Cs2CrClBr5 (#107) (alternating spin-up and spin-down (001) planes) was studied in AM05, where its density of states within about 0.4 eV of the Fermi level equals 0.928 states/eV per atom and its largest spin moment on one atom equals 2.266 μB.
MgNi6Ga (#123) was studied in MACE-MPA-0 (machine-learned potential) (remark: without LO-TO splitting), where its highest zone-center phonon frequency equals 318 cm⁻¹.
Within r2SCAN meta-GGA, Ge3Si3C2 (Pmm2) is found to have a median energy of the optical transitions of 4.604 eV.
Experiment gives unstrained Pb2CoTeO6 (Fm-3m) a volume of 12.82 Å³/atom (diffraction). Within PET-OMat-S (machine-learned potential), Pb2CoTeO6 (#148) (under uniaxial strain of +3.6% in the [0001] direction) is found to have a volume of 13.6 Å³ per atom.
Nb2RuPd3Si4 (P-4m2) (at 15 GPa) was studied in GGA-PBEsol, where its density of states within about 0.2 eV of the Fermi level equals 0.510 states/eV per atom.
Within r2SCAN meta-GGA, In2Al4As3Sb3 (#156) is found to have a volume of 27.9 Å³ per atom.
Zn3BeN2O (#123) was studied in HISS, where its bulk modulus equals 166 GPa.
Within GGA-PBEsol, Ni7Zn3 (C2/m) is found to have a mean distance from the Zn site to its 12 nearest neighbours of 2.504 Å.
La6IrO12 (R-3) (+3% biaxial strain in the (0001) plane) was studied in HSE06 hybrid DFT, where its largest spin moment on one atom equals 1.747 μB and its median energy of the optical transitions equals 8.255 eV.
Within rVV10, CsCl-type NpAs (#221) is found to have a Poisson's ratio (Hill average) of 0.424, a longitudinal speed of sound in a polycrystal of 3.005 km/s, a transverse speed of sound in a polycrystal of 1.093 km/s and an elastic Debye temperature of 131.2 K.
CrRu2Rh6 (C2/m) (+1.2% biaxial strain in the (001) plane) was studied in MS-PBEl, where its density of states within about 0.2 eV of the Fermi level equals 1.081 states/eV per atom.
Cu2ZnGa2S5 (Cm) (+1.2% biaxial strain in the (010) plane) was studied in r2SCAN meta-GGA, where its longest distance from Ga to its first shell of neighbours equals 2.339 Å and its strain normal to the (010) plane equals -0.861 %.